Computed values

crystal  space group  system  method  result  lab value
IrRhAl2  #225  -  r2SCAN+rVV10  average DOS within approximately ±0.2 eV of the Fermi level 0.301 states/eV per atom; Fermi-surface average of vF 4.671 10⁵ m/s  -
Ge2Si3C3  #156  +3% shear deformation between [11-20] and [1-100]  HSE06 hybrid DFT  average DOS within approximately ±0.2 eV of the Fermi level 0.204 states/eV per atom; energy difference ΔE with respect to the unstrained lattice 4.612 meV per atom; shear component of the stress tensor 3.586 GPa  -
HfIr2Si2  #139  -  r2SCAN meta-GGA  average DOS within approximately ±0.2 eV of the Fermi level 0.297 states/eV per atom  -
LiRhIn2  Fm-3m  -  GAM  average DOS within approximately ±0.2 eV of the Fermi level 0.398 states/eV per atom; Fermi-surface average of vF 8.494 10⁵ m/s  -
Nb3S5Te  Cm  -  rev-vdW-DF2  average DOS within approximately ±0.2 eV of the Fermi level 0.981 states/eV per atom  -
palladium ditelluride  #58  -  GGA-PBEsol  average DOS within approximately ±0.2 eV of the Fermi level 0.530 states/eV per atom; intraband plasma frequency ωp (isotropic average) 4.278 eV; bulk resistivity × MFP, directional mean 16.46 10⁻¹⁶ Ω m²  PdTe2 (P-3m1): plasma energy = 4.5 eV (roughly, in the basal plane, at a low temperature, from the optical conductivity's spectral weight, on a single crystal)
IrCu3  #139  -  WC  average DOS within approximately ±0.2 eV of the Fermi level 0.807 states/eV per atom; Fermi-surface average of vF 2.376 10⁵ m/s  -
AuSn  P21/m  -  GGA-PBEsol  average DOS within approximately ±0.2 eV of the Fermi level 0.410 states/eV per atom; Fermi-surface average of vF 9.704 10⁵ m/s; intraband plasma frequency ωp (isotropic average) 8.210 eV; bulk resistivity × MFP, directional mean 8.818 10⁻¹⁶ Ω m²  -